{"compound": "BaSnSeO6", "space_group": "P312", "method": "HSE06", "calculated band gap [eV]": 4.20}
{"compound": "Cd2SSe", "space_group": "R3m", "system": "-1.5% biaxial strain parallel to (0001)", "method": "HSEsol", "calculated band gap [eV]": 1.46}
{"compound": "Ta2Ru2CN", "space_group": "Pm", "method": "r2SCAN", "calculated band gap [eV]": 0.00}
{"compound": "TlGa3Al2P6", "space_group": "P3m1", "method": "DD-r2SCANH", "calculated band gap [eV]": 1.40}
{"compound": "perovskite BiInO3", "space_group": "Pna2_1", "system": "(010) plane strained biaxially by +1.5%, remaining dimensions unchanged", "method": "r2SCAN0", "calculated band gap [eV]": 5.29}
{"compound": "Y2Zr2PbSb", "space_group": "Imma", "method": "HSE12s", "calculated band gap [eV]": 0.00}
{"compound": "SrNbNO2", "space_group": "I4cm", "system": "+1% uniaxial strain along [110]", "observed": "unstrained SrNbNO2 (alloy, I4/mcm): band gap 1.9 eV (optical absorption edge)", "method": "HSE06", "calculated band gap [eV]": 2.70}
{"compound": "orthorhombic NiGe", "space_group": "Pnma", "system": "+1% uniaxial strain along [001]", "method": "HSE06", "calculated band gap [eV]": 0.00}